We ran rev-vdW-DF2 on NaMnF3 (Pnma) and found that its ΔH_f is -2.61 eV atom⁻¹.
We ran SCAN on sursassite (Mn2Al3Si3O11(OH)3) and found that its ΔH_f is -2.62 eV atom⁻¹.
When AgGaTe2 (I-42d) is calculated with RPBE, the ΔH_f is -0.31 eV atom⁻¹. As measured, AgGaTe2 (I-42d) has a formation enthalpy of -140.2 kJ/mol.
When TiB (Pnma) is calculated with rVV10, the ΔH_f is -0.78 eV atom⁻¹. In the lab, it shows a formation enthalpy of -160.25 kJ/mol (298 K).
We ran revPBE+D3 on Bi4O3(BO3)2 (P21/c) and found that its ΔH_f is -1.64 eV atom⁻¹.
We ran PBE on calcite-type NiCO3 and found that its ΔH_f is -1.10 eV atom⁻¹. As measured, it has a formation enthalpy of -680 kJ/mol (298 K).
When ZnSc2S4 thiospinel is calculated with r2SCAN+D3, the ΔH_f is -1.86 eV atom⁻¹.
We ran r2SCAN+D4 on FeSO4 (Pnma) and found that its ΔH_f is -1.51 eV atom⁻¹. Measurements on FeSO4 (orthorhombic) find a formation enthalpy of -928 kJ/mol.
When skutterudite CoAs3 is calculated with optB86b-vdW, the ΔH_f is -0.31 eV atom⁻¹.
When defect chalcopyrite CdGa2S4 (I-4) is calculated with OFR2, the ΔH_f is -0.76 eV atom⁻¹.
When CsCuZrS3 (Cmcm) is calculated with BLYP, the ΔH_f is -1.33 eV atom⁻¹.
When Na2SiO3 (Cmc2_1) is calculated with rev-vdW-DF2, the ΔH_f is -2.46 eV atom⁻¹. Experimentally, it has a formation enthalpy of -1554.9 kJ/mol (298 K).
We ran PBE on CdI2-type MgI2 and found that its ΔH_f is -1.06 eV atom⁻¹. Experimentally, it has a formation enthalpy of -364 kJ/mol (298 K).
When Pb3(B3O7)(NO3) (Pnma) is calculated with revPBE (remark: it relaxed far from the starting structure), the ΔH_f is -1.49 eV atom⁻¹.
When BIBO (BiB3O6) is calculated with HSE06, the ΔH_f is -2.21 eV atom⁻¹.
We ran PBE+D3 on Heusler Ru2MnGe and found that its ΔH_f is -0.29 eV atom⁻¹.
When Bi3O4Cl (C2/c) is calculated with r2SCAN+D3, the ΔH_f is -1.39 eV atom⁻¹.
When Magnéli phase W18O49 is calculated with PBEsol, the ΔH_f is -2.21 eV atom⁻¹. As measured, it has a formation enthalpy of -13800 kJ/mol, or -2.13 eV/atom (monoclinic).
We ran r2SCAN on PbCrO4 (P21/c) and found that its ΔH_f is -1.76 eV atom⁻¹. Measurements on it find a formation enthalpy of -1.608 eV/atom (298.15 K).
We ran HSE06+D3 on 3R-CuAlO2 and found that its ΔH_f is -2.20 eV atom⁻¹.
When WOF4 (P-1) is calculated with HSE06, corrected for spin-orbit coupling (remark: it relaxed far from the starting structure), the ΔH_f is -2.62 eV atom⁻¹. In the lab, WOF4 (C2/m) shows a formation enthalpy of -1407 kJ/mol (298 K).
When Zn2SiO4 (R-3) is calculated with PBEsol, the ΔH_f is -2.09 eV atom⁻¹. Experiment gives it a formation enthalpy of -391.9 kcal/mol (willemite, 298 K).
We ran HSE06 on B20 CoSi (P213) and found that its ΔH_f is -0.35 eV atom⁻¹. Experiment gives CoSi (P213) a formation enthalpy of -100 kJ/mol (298 K).
We ran r2SCAN0 on 9R-BaRuO3 (R-3m) and found that its ΔH_f is -2.08 eV atom⁻¹.
When tetragonal scheelite BiVO4 (I41/a) is calculated with PBE+U, the ΔH_f is -2.10 eV atom⁻¹.
When tetragonal TlSe (I4/mcm) is calculated with PBE, the ΔH_f is -0.27 eV atom⁻¹. In experiments on it, the formation enthalpy is -61.3 kJ/mol (298 K).
When CsOs2O6 (Fd-3m) is calculated with revTPSS, the ΔH_f is -1.14 eV atom⁻¹.
We ran BEEF-vdW on downeyite (SeO2) and found that its ΔH_f is -0.65 eV atom⁻¹. Measurements on it find a formation enthalpy of -53.9 kcal/mol, or -0.7791 eV/atom (crystalline, rotating bomb calorimetry).
We ran B3LYP on GdRh (Pm-3m) and found that its ΔH_f is -1.03 eV atom⁻¹. Experiment gives it a formation enthalpy of -140 kJ/mol (give or take 0.022, by direct synthesis calorimetry).
We ran PBE on cubic double perovskite Ba2ZnWO6 and found that its ΔH_f is -2.44 eV atom⁻¹.
When SrGe2 (P-3m1) is calculated with RPBE, the ΔH_f is -0.46 eV atom⁻¹.
When rock-salt RbI (Fm-3m) is calculated with AM05, the ΔH_f is -1.48 eV atom⁻¹. When RbI (Fm-3m) is measured, the formation enthalpy is -1.73 eV/atom (cubic, 298 K).